Calculated properties

With HSEsol, we obtain for rock-salt cadmium oxide an a of 4.656 angstrom. Experiment gives it a = 4.72 Å (rock salt, X-ray diffraction).

With B3LYP, we obtain for BaEr2ZnO5 (Pnma) (remark: 4f levels left out) a calculated Eg (direct) of 5.09 eV.

Calculations on zircon-type yttrium orthovanadate with PBE+U yield an enthalpy of formation of -3.19 eV/atom.

Calculations on 2H-aluminum nitride with r2SCANh yield a G (polycrystalline average) of 135 GPa, an isotropic Young's modulus of 336 GPa, a Poisson's ratio (polycrystalline average) of 0.240, an elastic stiffness constant C11 of 417 GPa, an elastic stiffness constant C12 of 142 GPa and an elastic stiffness constant C13 of 109 GPa. As measured, it has a shear modulus of 130 GPa, a Young's modulus of 340 GPa (ceramic, 98% AlN), a Poisson's ratio of 0.234 (polycrystal, ultrasonic), a C11 of 410 GPa (wurtzite, 300 K), a C12 of 140 GPa and a C13 of 100 GPa.

Calculations on zirconium trichloride (ZrCl3) (P6_3/mcm, No. 193) with vdW-DF3-opt2 yield an enthalpy of formation of -1.97 eV/atom. Experiment gives ZrCl3 (phase not stated) a formation enthalpy of -170.7 kcal/mol (298 K).

Calculations on CsLaP4O12 (P2_1, No. 4) with rev-vdW-DF2 yield a volume per atom of 16.4 Å^3/atom. In the lab, CsLaP4O12 (P21) shows a volume of 16.23 Å³/atom (293 K, diffraction).

Calculations on silver iodate (AgIO3) (Pca2_1, No. 29) with PBE0 yield a calculated Eg (direct) of 4.86 eV. In the lab, it shows a band gap of 3.4 eV (approximate value).

With BEEF-vdW, we obtain for SrAl2O4 (P21) an enthalpy of formation of -3.12 eV/atom. As measured, it has a formation enthalpy of -2338.9 kJ/mol (298 K).

Calculations on xenotime terbium phosphate with DFT (PBEsol) yield an optical permittivity ε_opt of 3.36.

Calculations on HfMo2 (Fd-3m, No. 227) with DFT (PBE) yield a volume per atom of 18.1 Å^3/atom. In experiments on it, the volume is 17.90 Å³/atom (diffraction).

With B3LYP, we obtain for chalcopyrite copper aluminum diselenide an enthalpy of formation of -0.92 eV/atom.

With rVV10, we obtain for Tl2TeBr6 (P4/mnc, No. 128) a volume per atom of 33.2 Å^3/atom. When Tl2TeBr6 (P4/mnc) is measured, the volume is 33.10 Å³/atom (diffraction).